DFT results

* Rb2CO3 (P2_1/c): HSE06 cell volume per atom 18.7 Å3/atom; vs measured: volume = 17.97 Å³/atom (diffraction)
* B4C (Cm): optB86b-vdW cell volume per atom 7.3 Å3/atom
* NaAsS2 (P2_1/c): LDA cell volume per atom 21.1 Å3/atom; vs measured: volume = 23.13 Å³/atom (diffraction)
* KPb2Cl5 (P2_1/c): PBE (remark: it relaxed far from the starting structure) cell volume per atom 29.3 Å3/atom; vs measured: volume = 27.44 Å³/atom (diffraction)
* TiBr2 (P-3m1): HSEsol cell volume per atom 27.5 Å3/atom
* bixbyite La2O3: HSE06+D3 cell volume per atom 17.8 Å3/atom; vs measured: volume = 18.62 Å³/atom (diffraction)
* rock-salt TbN: BLYP cell volume per atom 15.7 Å3/atom; vs measured: volume = 15.01 Å³/atom (diffraction)
* defect chalcopyrite HgIn2Se4: PBEsol cell volume per atom 28.2 Å3/atom; vs measured: volume = 28.00 Å³/atom (diffraction)
* CaNb2O6 (Pbcn): HSE06 cell volume per atom 12.6 Å3/atom; vs measured: volume = 12.41 Å³/atom (diffraction)
* CrBr3 (R-3): LAK cell volume per atom 28.1 Å3/atom; vs measured: volume = 25.74 Å³/atom (diffraction)
* LiI (Fm-3m), on the r2SCAN+rVV10 structure: AFQMC (remark: in a supercell of 8 atoms, carried to the infinite crystal by the RPA) cell volume per atom 26.4 Å3/atom; vs measured: volume = 27.00 Å³/atom (diffraction)
* GdAl2 (Fd-3m): HSE06 cell volume per atom 20.6 Å3/atom